We ran DD-r²SCANH on cubic Bi2Ge2O7 (#227) (ε_[001] = +2.4%, uniaxial) and found that its calculated minimum direct energy gap is 4.704 eV. When rhombohedral Li4CuBr5 (#160) (ε_[11-20] = +1%, uniaxial) is calculated with GGA-PBEsol, the calculated minimum direct energy gap is 1.577 eV. When orthorhombic BaCu2Se2 is calculated with GLLB-SC, the calculated minimum direct energy gap is 1.593 eV. When it is measured, the band gap is 1.63 eV (diffuse reflectance). When triclinic C28H26Si2 (#2) is calculated with M08-SO, the calculated minimum direct energy gap is 3.857 eV. When triclinic NaC9H7O7 (#2) is calculated with r²SCAN+D3(BJ), the calculated minimum direct energy gap is 3.588 eV. When ScInAl2N4 (P3m1) (-3% uniaxial strain along [0001]) is calculated with PBE0, the calculated minimum direct energy gap is 3.756 eV. We ran LC-ωPBE on orthorhombic Ag2GeS3 (#36) (ε_[010] = -2.4%, uniaxial) and found that its calculated minimum direct energy gap is 6.913 eV. In the lab, unstrained Ag2GeS3 (Cmc21) shows a smallest direct gap of 2.13 eV (powder, UV-vis diffuse reflectance). When C6H4BrNO (P21) (at 2 GPa) is calculated with HSE06+D3, the calculated minimum direct energy gap is 2.573 eV.